{"compound": "NiSn4", "space_group": "I4/mmm", "method": "DFT (r2SCAN)", "cell volume per atom [Å³ per atom]": 23.7}
{"compound": "In2Al4P3As3", "space_group": "P3m1", "method": "r2SCAN+D4", "formation energy from the elements [eV/atom]": -0.54}
{"compound": "CSiGe2", "space_group": "Pmm2", "method": "hybrid DFT (HSE06)", "cell volume per atom [Å³ per atom]": 15.8}
{"compound": "Li2ScO2F", "space_group": "P-3m1", "method": "TASK", "remark": "doubtful", "average electron effective mass [m_0]": 1.42}
{"compound": "W", "system": "ε_[111] = +1%, uniaxial", "method": "EAM (force field)", "energy relative to the unstrained structure [meV atom⁻¹]": 1.882, "uniaxial stress σ (positive in tension) [GPa]": 3.917}
{"compound": "TiAu2Cd", "space_group": "Fm-3m", "method": "PET-OMat-S (machine-learned potential)", "bulk modulus [GPa]": 121}
{"compound": "Ti3SiC", "space_group": "Pm-3m", "method": "DFT (r2SCAN)", "formation energy from the elements [eV/atom]": -0.67}
{"compound": "PbRuTeO6", "space_group": "P312", "method": "DFT (LDA)", "highest spin moment of any atom [Bohr magnetons]": 1.047}
{"compound": "Ti2Ge2O7", "space_group": "C2/m", "system": "lattice parameters set to Ti2Si2O7 values", "method": "DFT (PBEsol)", "remark": "without LO-TO splitting", "highest Γ-point phonon frequency [cm-1]": 1050}
{"compound": "InBSb2", "space_group": "P-4m2", "system": "ε_[100] = +1%, uniaxial", "method": "DFT (r2SCAN)", "calculated bandgap [eV]": 0.00}
{"compound": "Pb2Cd2S3Te", "space_group": "Cm", "method": "DFT (LDA)", "remark": "doubtful: it relaxed to a cell whose proportions differ from the given one's by over 8%", "transverse elastic wave velocity in the polycrystal [km s⁻¹]": 1.797, "θ_D from elastic constants [K]": 208.0}
{"compound": "Au5Ag", "space_group": "Cmmm", "system": "-0.5% uniaxial strain along [010]", "method": "BEEF-vdW", "DOS within ~0.2 eV of E_F [states/eV per atom]": 0.298, "energy relative to the unstrained structure [meV atom⁻¹]": 0.083, "uniaxial stress σ (positive in tension) [GPa]": -0.138}
{"compound": "SbSAt", "space_group": "P2_1/m", "method": "DFT (r2SCAN)", "ρ [g cm⁻³]": 5.417, "mean nearest-neighbor separation [Å]": 2.729, "cell length a [Å]": 7.240, "lattice parameter b [Å]": 4.164, "c-axis length [Å]": 7.412, "interaxial angle β in the conventional cell [°]": 93.66}
{"compound": "PdAg3", "space_group": "P6_3/mmc", "method": "DFT (LDA)", "remark": "doubtful: it includes the strain energy of another functional's geometry", "formation energy from the elements [eV/atom]": -0.01}
{"compound": "Sn2PtS3Se3", "space_group": "Cm", "system": "+2% biaxial strain in (001), no Poisson relaxation", "method": "rVV10", "minimum optical phonon frequency ω_min at the Γ point (imaginary modes negative) [cm-1]": 51.44}
{"compound": "RbAuH2I4", "space_group": "I222", "method": "vdW-DF3-opt2", "average electron effective mass [m_0]": 0.34}
{"compound": "MgYPdRh", "space_group": "F-43m", "system": "on the lattice of MgYPdAu", "method": "DFT (LDA)", "remark": "doubtful: the average over energy may be far from the value at the Fermi level itself, and can even change the other way", "DOS within ~0.2 eV of E_F [states/eV per atom]": 0.480}
{"compound": "InGeS3", "space_group": "C2/m", "method": "r2SCAN+D3(BJ)", "minimum optical phonon frequency ω_min at the Γ point (imaginary modes negative) [cm-1]": 36.54}
{"compound": "ReRuRhGe", "space_group": "F-43m", "method": "hybrid DFT (HSE06)", "calculated bandgap [eV]": 0.00}
{"compound": "CaSnO3", "space_group": "R-3", "system": "-3% uniaxial strain along [11-20]", "method": "DFT (PBEsol)", "calculated bandgap [eV]": 3.12, "observed": "unstrained CaSnO3 (R-3): band gap 4.4 eV (powder, optical absorption)"}
{"compound": "InGaN2", "space_group": "P-4m2", "system": "+2% biaxial strain in the (100) plane", "method": "PET-OMat-S (machine-learned potential)", "cell volume per atom [Å³ per atom]": 14.2}
{"compound": "In2GaTe3", "space_group": "P-3m1", "system": "ε_biax = +2% in the (0001) plane", "method": "DFT (PBEsol)", "phonon-limited in-plane resistivity ρ_ab at room temperature [μΩ cm]": 25.58, "c-axis ρ_e-ph at room temperature [μΩ cm]": 27.38, "electron-phonon coupling parameter": 0.659, "electronic mean free path at room temperature [nm]": 5.715}
{"compound": "HfZrTi2As2", "space_group": "I4mm", "system": "at 2.5 gigapascals", "method": "PBEsol+DMFT", "largest local d moment surviving at long times in the paramagnet [Bohr magnetons]": 0.197, "max. instantaneous d moment [Bohr magnetons]": 1.640, "mass enhancement factor": 1.188}
{"compound": "Pb2ZnO2BrCl", "space_group": "Cm", "method": "rVV10", "average electron effective mass [m_0]": 0.46}
{"compound": "Sn2S3", "space_group": "R-3m", "method": "hybrid DFT (HSE06)", "DOS within ~0.2 eV of E_F [states/eV per atom]": 0.199}
{"compound": "ZnAlAsS", "space_group": "R3m", "method": "PET-OMat-S (machine-learned potential)", "remark": "without LO-TO splitting", "highest Γ-point phonon frequency [cm-1]": 394}
{"compound": "RbNaCa2P2", "space_group": "P4mm", "method": "r2SCAN+D4", "orientationally averaged effective hole mass (harmonic average) [m_0]": 0.815}
{"compound": "GaAlB2N4", "space_group": "Amm2", "method": "PET-OMat-S (machine-learned potential)", "θ_D from elastic constants [K]": 1019}
{"compound": "La10CuAu", "space_group": "I4/mmm", "method": "DFT (PBEsol)", "formation energy from the elements [eV/atom]": -0.13}
{"compound": "Al2WO6", "space_group": "P-31m", "system": "at 2.5 gigapascals", "method": "B3PW91", "calculated bandgap [eV]": 4.14}
{"compound": "MgBeSi2As4", "space_group": "I-4", "method": "PET-MAD-S 1.6 (machine-learned potential)", "cell volume per atom [Å³ per atom]": 21.2}
{"compound": "Mo2Al", "space_group": "Fmmm", "method": "PET-MAD-S 1.6 (machine-learned potential)", "bulk modulus [GPa]": 185}